## Heusler MgNi2In [Fm-3m]
MACE-MPA-0 (machine-learned potential) results
volume: 14.8 Å³/atom

## V3GeSe8, sheet
DFT (PBE) results
magnetic moment: 0.06 μB/atom

## gallium aluminum nitride GaAlN2 [P3m1]
PBE0 results
theoretical smallest direct gap: 4.664 eV

## D022 TaAl3, uniaxial strain ∥ [001]: +1%
PET-OMat-S (machine-learned potential) results
energy relative to the unstrained cell: 1.202 meV/atom
uniaxial stress, positive in tension: 2.284 GPa

## zirconium platinum silicide ZrPtSi [Pnma], sheared by +5.4% between the [001] and [010] axes
HSE06 hybrid DFT results
theoretical band gap: 0.00 eV

## lithium osmium calcium oxide LiOsCa2O6 [Fm-3m]
MACE-MPA-0 (machine-learned potential) results
shear modulus (Hill average): 37.72 GPa
Young's modulus (Hill average): 100.2 GPa
elastic constant C11: 137.5 GPa
elastic constant C12: 76.89 GPa
elastic constant C44: 43.68 GPa

## Se [Pm-3m], relaxed from R-3m
PBE+D3(BJ) results
volume: 21.8 Å³/atom
lab value: Se (P21/c): volume 29.81 Å³/atom (299 K, diffraction)

## vanadium silicide VSi [F-43m]
MACE-MPA-0 (machine-learned potential) results
formation energy: 0.97 eV/atom

## B8 AlP, (0001) in-plane biaxial strain of -0.5%
PET-OMat-S (machine-learned potential) results
volume: 16.1 Å³/atom

## scandium rhenium oxide Sc2ReO5 [P4/n]
r2SCAN+D3(BJ) results
volume: 10.9 Å³/atom

## Sc2FeO3S [P-6m2]
DFT (PBE) results
remark: doubtful
density of states within about 0.2 eV of the Fermi level: 0.122 states/eV per atom
spin polarisation near the Fermi level: -34.25 %

## hafnium zirconium oxide HfZrO4 [C2/m]
DFT (PBE) results
remark: without LO-TO splitting
highest zone-center phonon: 748 cm-1

## intermetallic FeCo2Ni4Au [Pmm2], (100) in-plane biaxial strain of -2%
EAM (force field) results
energy relative to the unstrained cell: 5.079 meV/atom
mean in-plane stress, positive in tension: -3.683 GPa

## GaSb-I
r2SCAN meta-GGA results
hole mass (harmonic mean over directions): 0.065 m_e
lab value: hole mass 0.06 m_e (smallest effective mass)

## lanthanum yttrium indium oxide LaYIn2O6 [P3m1]
DFT (PBEsol) results
hole mass (harmonic mean over directions): 4.922 m_e

## nickel manganese selenide NiMn2Se4 [Fd-3m], uniaxial strain ∥ [001]: +1.5%
SevenNet-0 (machine-learned potential) results
energy relative to the unstrained cell: 0.843 meV/atom
uniaxial stress, positive in tension: 1.002 GPa